First-principles data

At the r2SCAN level, trigonal Al2B6N5P3 (space group P3m1) (-1% uniaxial strain along [1-100]) shows a threshold energy for strong absorption (10 per micrometer) of 3.736 eV, a reflectance at 589 nm of 21.34 %, a real part of the complex refractive index at 589 nm of 2.717, a k at 589 nm of 0.021, a real part of the complex refractive index at 193 nm of 3.054 and a k at 193 nm of 1.360.
At the mTASK level, CaTiP2O8 (space group C2/m) shows a threshold energy for strong absorption (10 per micrometer) of 4.197 eV, a reflectance at 589 nm of 7.864 %, a real part of the complex refractive index at 589 nm of 1.779, a k at 589 nm of 0.000, a real part of the complex refractive index at 193 nm of 1.747 and a k at 193 nm of 0.487.
Experiment gives unstrained SiC (moissanite, P63mc) a refractive index of 2.69 (single crystal). According to r2SCAN, SiC (space group P3m1) (-2% uniaxial strain along [1-100]) has a threshold energy for strong absorption (10 per micrometer) of 5.075 eV, a reflectance at 589 nm of 20.27 %, a real part of the complex refractive index at 589 nm of 2.638, a k at 589 nm of 0.000, a real part of the complex refractive index at 193 nm of 3.857 and a k at 193 nm of 1.132.
According to HSE06, orthorhombic Ca2SnO4 (space group Fddd) has a threshold energy for strong absorption (10 per micrometer) of 4.897 eV, a reflectance at 589 nm of 8.597 %, a real part of the complex refractive index at 589 nm of 1.830, a k at 589 nm of 0.000, a real part of the complex refractive index at 193 nm of 2.067 and a k at 193 nm of 0.560.
At the HSE06 level, hexagonal RbKNaBi (space group P63mc) shows a threshold energy for strong absorption (10 per micrometer) of 1.780 eV, a reflectance at 589 nm of 37.97 %, a real part of the complex refractive index at 589 nm of 3.401, a k at 589 nm of 1.600, a real part of the complex refractive index at 193 nm of 0.778 and a k at 193 nm of 0.813.
At the M06-2X level, cubic Rb2InBiBr6 (space group Fm-3m) shows a threshold energy for strong absorption (10 per micrometer) of 3.417 eV, a reflectance at 589 nm of 13.06 %, a real part of the complex refractive index at 589 nm of 2.132, a k at 589 nm of 0.000, a real part of the complex refractive index at 193 nm of 2.044 and a k at 193 nm of 0.591.
At the HSE06 level, cubic TiRuFeGe (space group F-43m) shows a threshold energy for strong absorption (10 per micrometer) of 1.964 eV, a reflectance at 589 nm of 47.67 %, a real part of the complex refractive index at 589 nm of 5.408, a k at 589 nm of 0.528, a real part of the complex refractive index at 193 nm of 1.581 and a k at 193 nm of 3.127.
According to TASK, orthorhombic B6NP5 (space group Pmm2) (+3% biaxial strain in the (001) plane, other dimensions held) has a threshold energy for strong absorption (10 per micrometer) of 3.789 eV, a reflectance at 589 nm of 25.45 %, a real part of the complex refractive index at 589 nm of 3.036, a k at 589 nm of 0.037, a real part of the complex refractive index at 193 nm of 4.344 and a k at 193 nm of 2.299.
According to PBEsol, rhombohedral CdSc2SnO6 (space group R3) (+0.5% uniaxial strain along [0001]) has a threshold energy for strong absorption (10 per micrometer) of 3.848 eV, a reflectance at 589 nm of 15.58 %, a real part of the complex refractive index at 589 nm of 2.304, a k at 589 nm of 0.000, a real part of the complex refractive index at 193 nm of 1.998 and a k at 193 nm of 1.388.
At the WC level, tetragonal Mg2Zn2SSe3 (space group P-421m) shows a threshold energy for strong absorption (10 per micrometer) of 3.166 eV, a reflectance at 589 nm of 23.38 %, a real part of the complex refractive index at 589 nm of 2.862, a k at 589 nm of 0.165, a real part of the complex refractive index at 193 nm of 2.147 and a k at 193 nm of 1.827.
According to r2SCAN, KNaCu2C4 (space group P4/mmm) has a threshold energy for strong absorption (10 per micrometer) of 2.178 eV, a reflectance at 589 nm of 22.25 %, a real part of the complex refractive index at 589 nm of 2.736, a k at 589 nm of 0.344, a real part of the complex refractive index at 193 nm of 1.493 and a k at 193 nm of 0.456.
At the PBEsol level, orthorhombic Au2BiScSe4 (space group Amm2) shows a threshold energy for strong absorption (10 per micrometer) of 1.271 eV, a reflectance at 589 nm of 44.49 %, a real part of the complex refractive index at 589 nm of 3.964, a k at 589 nm of 1.980, a real part of the complex refractive index at 193 nm of 1.608 and a k at 193 nm of 1.654.
At the LAK level, triclinic ZnGa2S2TeSe (space group P1) shows a threshold energy for strong absorption (10 per micrometer) of 3.084 eV, a reflectance at 589 nm of 21.96 %, a real part of the complex refractive index at 589 nm of 2.764, a k at 589 nm of 0.000, a real part of the complex refractive index at 193 nm of 2.347 and a k at 193 nm of 2.035.
Experimentally, unstrained MgTa2O6 (P42/mnm) has a refractive index of 2.18 (along c, direct focusing in a polarizing microscope). At the r2SCAN level, monoclinic MgTa2O6 (space group C2/m) (on the lattice of MgV2O6) shows a threshold energy for strong absorption (10 per micrometer) of 5.372 eV, a reflectance at 589 nm of 11.34 %, a real part of the complex refractive index at 589 nm of 2.016, a k at 589 nm of 0.000, a real part of the complex refractive index at 193 nm of 2.563 and a k at 193 nm of 0.882.
According to r2SCAN, AgAlO2 (space group Pna21) (+0.5% biaxial strain in the (001) plane) has a threshold energy for strong absorption (10 per micrometer) of 4.155 eV, a reflectance at 589 nm of 11.37 %, a real part of the complex refractive index at 589 nm of 2.010, a k at 589 nm of 0.105, a real part of the complex refractive index at 193 nm of 2.083 and a k at 193 nm of 0.537.
According to r2SCANh, monoclinic HgSb2SeSCl2 (space group Cm) has a threshold energy for strong absorption (10 per micrometer) of 1.934 eV, a reflectance at 589 nm of 37.16 %, a real part of the complex refractive index at 589 nm of 3.934, a k at 589 nm of 0.836, a real part of the complex refractive index at 193 nm of 1.126 and a k at 193 nm of 2.094.
At the r2SCAN level, trigonal RbNiO6I (space group P312) shows a threshold energy for strong absorption (10 per micrometer) of 1.939 eV, a real part of the complex refractive index at 589 nm of 3.046 and a k at 193 nm of 0.603.
Experiment gives LaAlO3 (R-3c) a refractive index of 2 (single crystal, at 611 nm). At the RS-DDH level, cubic LaAlO3 (remark: doubtful: the result may have an error that comes from the set-up or the analysis) shows a threshold energy for strong absorption (10 per micrometer) of 6.426 eV, a reflectance at 589 nm of 11.38 %, a real part of the complex refractive index at 589 nm of 2.018, a k at 589 nm of 0.000, a real part of the complex refractive index at 193 nm of 2.708 and a k at 193 nm of 0.142.
At the r2SCAN level, tetragonal CdSnZn2Te4 (space group I-4) shows a threshold energy for strong absorption (10 per micrometer) of 1.623 eV, a reflectance at 589 nm of 27.91 %, a real part of the complex refractive index at 589 nm of 2.936, a k at 589 nm of 0.894, a real part of the complex refractive index at 193 nm of 1.302 and a k at 193 nm of 2.054.
According to HLE17, tetragonal Ga4P3Sb (space group I-42m) has a threshold energy for strong absorption (10 per micrometer) of 2.318 eV, a reflectance at 589 nm of 33.80 %, a real part of the complex refractive index at 589 nm of 3.759, a k at 589 nm of 0.251, a real part of the complex refractive index at 193 nm of 1.405 and a k at 193 nm of 2.511.
According to DD-RSH-CAM, trigonal HfS2O6 (space group P-3m1) has a threshold energy for strong absorption (10 per micrometer) of 7.979 eV, a reflectance at 589 nm of 6.701 %, a real part of the complex refractive index at 589 nm of 1.699, a k at 589 nm of 0.000, a real part of the complex refractive index at 193 nm of 1.933 and a k at 193 nm of 0.000.
At the r2SCAN level, rhombohedral Ba2SrIn3Si3H3 (space group R3) shows a threshold energy for strong absorption (10 per micrometer) of 1.405 eV, a reflectance at 589 nm of 43.79 %, a real part of the complex refractive index at 589 nm of 4.543, a k at 589 nm of 1.267, a real part of the complex refractive index at 193 nm of 0.918 and a k at 193 nm of 1.784.
As measured, Xe (solid, Fm-3m) at ambient pressure has a refractive index of 1.485 (at 589 nm, 80 K). At the HISS level, cubic Xe (space group Im-3m) (at 1 GPa) shows a threshold energy for strong absorption (10 per micrometer) of 8.622 eV, a reflectance at 589 nm of 5.325 %, a real part of the complex refractive index at 589 nm of 1.600, a k at 589 nm of 0.000, a real part of the complex refractive index at 193 nm of 1.798 and a k at 193 nm of 0.000.
At the HSE06 level, tetragonal Ba2OTe (space group P4/nmm) (-3% biaxial strain in the (001) plane, other dimensions held) shows a threshold energy for strong absorption (10 per micrometer) of 3.692 eV, a reflectance at 589 nm of 15.84 %, a real part of the complex refractive index at 589 nm of 2.322, a k at 589 nm of 0.000, a real part of the complex refractive index at 193 nm of 2.087 and a k at 193 nm of 1.512.